First-principles data

In experiments on FeH6Mg2 (Fm-3m), the volume is 7.38 Å³/atom (diffraction). At the LDA level, FeH6Mg2 (space group No. 225) shows a volume of 6.8 Å³ per atom.

At the LAK level, HgPb4S3Se2 (space group No. 139) shows a volume of 29.4 Å³ per atom.

In the lab, C6H10Cl4N4Pt (P-1) at ambient pressure shows a volume of 12.77 Å³/atom (293 K, diffraction). According to rVV10, C6H10Cl4N4Pt (space group No. 2) (at p = 0.5 GPa) has a volume of 12.0 Å³ per atom.

According to TM, NbRb2S4V (space group No. 187) has a volume of 20.1 Å³ per atom.

As measured, C4H12Br6O4Ta2 (P-1) at ambient pressure has a volume of 14.38 Å³/atom (100 K, diffraction). According to rVV10, C4H12Br6O4Ta2 (space group No. 2) (at p = 1 GPa) has a volume of 13.8 Å³ per atom.

According to PBEsol, Au2PdY4Zn (space group No. 166) (uniaxial strain ε = +1% along [11-20]) has a volume of 21.9 Å³ per atom.

According to MS-B86bl, Al2Mo (space group No. 139) has a volume of 15.4 Å³ per atom.

At the r2SCAN level, Mo4W5 (space group No. 12) (biaxial ε∥ = -3%, (001) plane) shows a volume of 15.3 Å³ per atom.

According to PBEsol, Pd2RuSc4Zn (space group No. 166) has a volume of 17.2 Å³ per atom.

According to PET-MAD-S 1.6 (machine-learned potential), Hg2Pb2S3Te (space group No. 160) has a volume of 32.7 Å³ per atom.

According to r²SCAN+D3(BJ), Hf2NbSe2Te4 (space group No. 156) has a volume of 27.4 Å³ per atom.

According to r2SCAN, CoGeMn (space group No. 194) (uniaxial strain ε = -0.75% along [11-20]) (remark: doubtful) has a volume of 12.7 Å³ per atom.

At the PBEsol level, Co2PdSi2 (space group No. 127) shows a volume of 11.5 Å³ per atom.

Experimentally, Ga5La3O14Sn (P321) has a volume of 13.19 Å³/atom (diffraction). According to PET-OMAD-S (machine-learned potential), Ga5La3O14Sn (space group No. 150) has a volume of 13.6 Å³ per atom.

According to PET-OMAD-S (machine-learned potential), La3Pt3InGaSn (space group Pm) (-4.5% biaxial strain in the (100) plane) has a volume of 21.7 Å³ per atom.

At the r2SCAN level, CsAgCdS2 (space group I-4m2) shows a volume of 26.8 Å³ per atom.

At the PBEsol level, F6K2Th (space group No. 189) shows a volume of 15.7 Å³ per atom.

At the MACE-MPA-0 (machine-learned potential) level, HfNiGeSi (space group P4/nmm) shows a volume of 15.6 Å³ per atom.

According to PBEsol, TaTcIrAl (space group P42/mmc) has a volume of 14.7 Å³ per atom.

As measured, VCl3 (R-3) has a volume of 22.62 Å³/atom (diffraction). At the r²SCAN+D3(BJ) level, VCl3 (space group C2/m) shows a volume of 22.6 Å³ per atom.

At the BEEF-vdW level, CoMn (space group No. 62) shows a volume of 10.5 Å³ per atom.

According to r²SCAN+rVV10, C4H6Te4 (space group No. 14) has a volume of 15.1 Å³ per atom.

According to SevenNet-0 (machine-learned potential), Ga2AlPAs2 (space group Imm2) (-3% biaxial strain in the (010) plane) has a volume of 21.9 Å³ per atom.

At the r²SCAN+D3(BJ) level, ZrPt2Se6 (space group C2/m) (+2.4% biaxial strain in the (001) plane) shows a volume of 23.1 Å³ per atom.

At the PET-OMat-S+D3(BJ) (machine-learned potential) level, Ge3In4PbTe4 (space group No. 6) (biaxial ε∥ = +0.75%, (001) plane) shows a volume of 33.0 Å³ per atom.

At the PBEsol level, Ba2C6Ir (space group No. 225) shows a volume of 12.7 Å³ per atom.

At the MACE-MPA-0 (machine-learned potential) level, Hg3S4Te2Zn3 (space group No. 156) shows a volume of 26.5 Å³ per atom.

When unstrained AgCrP2S6 (P2/c) is measured, the volume is 20.25 Å³/atom (293 K, diffraction). At the rev-vdW-DF2 level, AgCrP2S6 (space group P2/c) (+2.4% uniaxial strain along [001]) (remark: not the ground state) shows a volume of 20.4 Å³ per atom.

In the lab, Ni3Ti (P63/mmc) shows a volume of 11.67 Å³/atom (diffraction). At the PET-OMat-S (machine-learned potential) level, Ni3Ti (space group No. 59) shows a volume of 11.7 Å³ per atom.

At the PET-OMat-S (machine-learned potential) level, N5TiV2Zr2 (space group No. 160) shows a volume of 10.3 Å³ per atom.

At the r²SCAN+rVV10 level, CoIr3 (space group No. 221) shows a volume of 13.3 Å³ per atom.

According to HISS, Pd7Cd (space group Fm-3m) (-1.2% biaxial strain in the (110) plane) has a volume of 15.2 Å³ per atom.